Calculated properties

gurimite (barium orthovanadate), at 8 GPa / MACE-MPA-0 (machine-learned potential) / mean atomic volume: 15.1 Å^3/atom [experimental value: Ba3V2O8 (R-3m) at ambient pressure: volume = 15.88 Å³/atom (diffraction)]
BaCa2SeO6 (space group R-3, #148), +2% biaxial strain in the (0001) plane, other dimensions held / PBEsol / energy difference ΔE with respect to the unstrained lattice: 8.150 meV per atom / average in-plane normal stress (+ tensile, − compressive): 4.760 GPa
BaGa2Te4 (space group P4/nbm, #125) / HSE06 / mean atomic volume: 35.7 Å^3/atom
Rb4I3BrF4 (space group Amm2) / PBEsol / static dielectric constant κ: 9.3
wurtzite AlSb (space group P63mc) / DD-PBE0 / theoretical E_gap: 1.40 eV [experimental value: AlSb (phase not stated): band gap = 1.6 eV (indirect, conduction minimum at X)]
Ca3La3AsP2S3 (space group Cm) / PBEsol (remark: doubtful) / static dielectric constant κ: 22.6
Ca2Sc3GaTe8 (space group Pm, #6), on the lattice of Ca2Al3GaTe8 / r2SCAN (remark: without LO-TO splitting) / highest-frequency Γ mode without LO–TO splitting: 319 1/cm
ZnSe (zinc selenide) (space group R3m, #160), -2% biaxial strain in the (0001) plane / PET-OMat-S (machine-learned potential) / lowest optical phonon frequency at Γ (imaginary shown as negative): 42.48 1/cm
NbSeS4 (space group C2/c, #15) / rSCAN (remark: doubtful: it includes the strain energy of another functional's geometry) / alloy formation enthalpy from the C2 parent compounds SeS2 and NbS2: 122.3 meV per atom
In3AlN2SbP (space group Cm, #8) / r2SCAN / DOS near E_F (about ±0.2 eV): 0.085 states/eV per atom
NaHSe (sodium hydrogen selenide) (space group I4mm, #107) / rev-vdW-DF2 (remark: doubtful) / hole conductivity effective mass (directional harmonic mean): 1.060 m_0
LiVF6 (space group C2/m, #12), +1.2% uniaxial strain along [001] / HSE06 / theoretical E_g (direct): 4.952 eV
BeAg2PbS4 (space group I-4, #82) / r2SCAN (remark: doubtful) / lattice thermal conductivity (κ_xx + κ_yy + κ_zz)/3 at room temperature: 1.015 W/m-K / lattice thermal conductivity in the c direction at room temperature: 0.864 W/m-K / average lattice thermal conductivity of the isotopically pure crystal at room temperature: 1.018 W/m-K
BaSr4Ca (space group P4/mmm, #123) / HSEsol (remark: without LO-TO splitting) / highest-frequency Γ mode without LO–TO splitting: 131 1/cm
CdMgSTe (space group Pmm2), -2.25% biaxial strain in the (100) plane / HSE06 / theoretical E_g (direct): 1.732 eV
MgY2HfO6 (space group R-3, #148) / MACE-MPA-0 (machine-learned potential) / lowest optical phonon frequency at Γ (imaginary shown as negative): 117.7 1/cm
Cu2ZnSnS4 (space group I-4), +1% uniaxial strain along [001] / r2SCAN (remark: without LO-TO splitting) / highest-frequency Γ mode without LO–TO splitting: 344 1/cm [experimental value: unstrained Cu2ZnSnS4 (I-4): highest zone-centre phonon = 352 cm⁻¹ (single crystal, polarised Raman scattering)]
TaMoC2 (space group P-6, #174) / r2SCAN / intrinsic resistivity at 300 K: 84.8 μΩ-cm
γ-InSe (space group R3m), -2.4% uniaxial strain along [11-20] / LDA / theoretical E_g (direct): 0.322 eV [experimental value: unstrained InSe (rhombohedral, R3m): smallest direct gap = 1.35 eV]
In4GaN5 (space group I-4) / PET-OMat-S (machine-learned potential) / lowest optical phonon frequency at Γ (imaginary shown as negative): 119.2 1/cm / lattice thermal conductivity (κ_xx + κ_yy + κ_zz)/3 at room temperature: 50.47 W/m-K / phonon thermal conductivity κ_ph in the plane normal to c at room temperature: 50.69 W/m-K / lattice thermal conductivity in the c direction at room temperature: 50.03 W/m-K / average lattice thermal conductivity of the isotopically pure crystal at room temperature: 51.17 W/m-K [experimental value: In0.80Ga0.20N (alloy, P63mc): thermal conductivity = 5.3 W/(m K) (film, 723 nm, 295 K, time-domain thermoreflectance)]
RbCdSbBr3Cl3 (space group P1, #1) / BLYP / mean atomic volume: 39.5 Å^3/atom
NaAlSe2 (space group R-3m, #166) / PBEsol / lowest optical phonon frequency at Γ (imaginary shown as negative): 116.5 1/cm / average high-frequency dielectric constant: 6.519 / isotropically averaged refractive index n(λ → ∞): 2.553 / birefringence (n_e − n_o): -0.348
Li2MgZnAs2 (space group P-4m2) / PET-OMat-S (machine-learned potential) / C44: 41.43 GPa / polycrystalline Poisson's ratio ν (Hill average): 0.190 / longitudinal sound velocity v_l (polycrystalline): 5.318 km/s / transverse elastic wave velocity in the polycrystal: 3.290 km/s / θ_D from elastic constants: 406.0 K
InGaBAlAs4 (space group Pm, #6) / r2SCAN / lowest optical phonon frequency at Γ (imaginary shown as negative): 51.91 1/cm
PdMn3B2 (space group Fmm2, #42) / PBEsol / DOS near E_F (about ±0.2 eV): 0.887 states/eV per atom / spin polarisation near the Fermi level: 43.94 % / largest single-site spin moment (m_max): 2.080 Bohr magnetons
PdAuPtSn2 (space group P3m1, #156) / LDA / mean atomic volume: 19.0 Å^3/atom
Mg2Cd2HgTe5 (space group R3m, #160) / PBEsol / theoretical E_g (direct): 0.510 eV
Mg2Pd3Sn2 (space group R3m, #160) / PBEsol / mean atomic volume: 18.1 Å^3/atom
gamma-tellurium dioxide, -3.6% uniaxial strain along [100] / PBEsol (remark: without LO-TO splitting) / highest-frequency Γ mode without LO–TO splitting: 778 1/cm [experimental value: TeO2 (P41212): highest zone-centre phonon = 786 cm⁻¹ (at 85 K, by Raman scattering, on a single crystal)]
Sr2Ir (space group Fm-3m, #225) / r2SCAN / lattice parameter a: 7.213 Å / calculated density: 6.504 g/cc / average nearest-neighbour interatomic distance: 3.123 Å / average bond length from Ir to its 8 closest atoms: 3.123 Å
Zr3Au2In (space group P4/mmm, #123) / OFR2 / formation energy: -0.49 eV atom⁻¹
KAg2SbSe4 (space group I-42m, #121) / optB88-vdW / DOS near E_F (about ±0.2 eV): 0.021 states/eV per atom